First-principles data

LiLa2RuO6 (C2/m) by LAK (remark: not the ground state) → net moment 0.3 μB/atom
tetragonal Al2PAs (P-4m2), (110) biaxial strain, ε = -2% by PET-MAD-S 1.6+D3(BJ) (machine-learned potential) → energy relative to the unstrained cell 6.364 meV/atom, mean in-plane stress, positive in tension -2.464 GPa
trigonal BiPtBaO6 (P312), +1% strain applied along the [11-20] axis by DFT-HSE06 (remark: doubtful: the cells may differ in a second way, such as a distortion that only some of them made, so their differences needn't come from the stated change) → volume 16 Å³/atom
rhombohedral AlGa4N3Sb2 (R3m) by DFT-PBEsol (remark: without LO-TO splitting) → top optical phonon 728 cm-1
rhombohedral IrRbS2 (R3m) by DFT-r2SCAN → volume 21 Å³/atom
orthorhombic Ga3AlTi2Lu (Fmm2) by PET-OMAD-S (machine-learned potential) → bulk modulus 93 GPa
cubic HfZnF6 (Fm-3m) by DFT-PBEsol → mean electronic relative permittivity 2.158, long-wavelength refractive index (mean over directions) 1.469, birefringence (extraordinary less ordinary index) 0.000
tetragonal WTaN (P4/nmm) by DFT-r2SCAN → resistivity times mean free path, ρλ (along c) 77.08 10⁻¹⁶ Ω m²
hexagonal Sc2CuAuO4 (P-6m2), P = 4 GPa by PET-OMAD-S (machine-learned potential) → volume 13 Å³/atom
LaPd2In (R-3m) by MS2 → volume 22 Å³/atom; vs experiment: LaPd2In (P63/mmc): volume = 21.84 Å³/atom (293 K, diffraction)
rhombohedral Zn3CdS3Se (R3m) by DFT (LDA) → bulk modulus 75 GPa
monoclinic Al2TeS (C2/m) by r2SCAN+D3(BJ)-ATM → volume 27 Å³/atom
tetragonal In2CdTi2Zr (I4/mmm) by PET-OMat-S (machine-learned potential) → shear modulus (Hill average) 41.01 GPa, Young's modulus (Hill average) 106.7 GPa, elastic constant C11 125.1 GPa, elastic constant C12 68.73 GPa, elastic constant C13 75.20 GPa, elastic constant C33 115.3 GPa
rhombohedral ZnHgCa2Se4 (R3m) by DFT-r2SCAN → density 4.529 g/cm³, mean distance to the nearest neighbour 2.647 Å, lattice constant a 4.360 Å, lattice constant c 44.23 Å, mean distance from the Se site to its first shell of neighbours 2.694 Å
Au2Sb (Fm-3m) by AM05 → density of states within about 0.2 eV of the Fermi level 0.334 states/eV per atom, mean Fermi velocity 8.529 10⁵ m/s
monoclinic VP2 (C2/m) by DFT-r2SCAN → lowest optical phonon at the zone centre (negative if imaginary) 223.9 cm⁻¹
rhombohedral CrBaF6 (R-3m) by MACE-MPA-0 (machine-learned potential) → lowest optical phonon at the zone centre (negative if imaginary) 43.15 cm⁻¹
half-Heusler CoMnTe by TPSS → density of states within about 0.2 eV of the Fermi level 0.436 states/eV per atom, mean Fermi velocity 4.481 10⁵ m/s, spin polarisation near the Fermi level 99.88 %, largest spin moment on one atom 3.587 μB
SrIn5 (P6/mmm) by DFT-PBEsol → energy of formation -0.3 eV/atom
Na2YSbTe4 (P2/m) by MS-B86bl (remark: doubtful) → mean electron mass 0.19 m_e
tetragonal Ga2ZnAu3 (P4/mmm) by HSE12s → calculated band gap 0.0 eV
trigonal Sc4SnSe7 (P-3m1) by rVV10 (remark: without LO-TO splitting) → top optical phonon 270 cm-1
CaAgSb (F-43m) by PET-OMat-S (machine-learned potential) (remark: without LO-TO splitting) → top optical phonon 171 cm-1
tetragonal Na2N3Br (P4/mbm) by mBEEF (remark: doubtful) → hole mass (harmonic mean over directions) 1.404 m_e
cubic CoCr2 (Fd-3m), (111) biaxial strain, ε = -1.5% by PET-MAD-S 1.6 (machine-learned potential) (remark: without LO-TO splitting) → top optical phonon 430 cm-1
monoclinic Sr3Ba3P3ICl2 (Cm), (001) biaxial strain, ε = -3.6% by DFT-HSE06 → longest distance from Cl to its first shell of neighbours 3.520 Å, strain normal to the (001) plane 2.957 %
tetragonal AlAg2MgBa (I-4m2) by DFT-PBEsol → elastic constant C33 61.58 GPa, elastic constant C44 23.11 GPa, Drude plasma energy (mean over directions) 4.757 eV, Drude plasma energy (in the basal plane) 5.268 eV, Drude plasma energy (along c) 3.519 eV, resistivity times mean free path, ρλ (mean over directions) 14.71 10⁻¹⁶ Ω m²
BeZn5S4Te2 (Cm) by DFT-r2SCAN → mean distance from the Be site to its 4 nearest neighbours 2.231 Å
monoclinic Tl2LaAcS4 (P2/m) by MACE-MPA-0 (machine-learned potential) → volume 31 Å³/atom
monoclinic InBiS3 (P2_1/m), (010) biaxial strain, ε = +0.8% by DFT-r2SCAN → static permittivity 40
triclinic InNa3I2Cl4 (P-1), (001) biaxial strain, ε = +2% by DFT-r2SCAN → energy relative to the unstrained cell 2.144 meV/atom, mean in-plane stress, positive in tension 0.567 GPa
Cr3S2 (I4/mmm) by rVV10 → calculated band gap 0.0 eV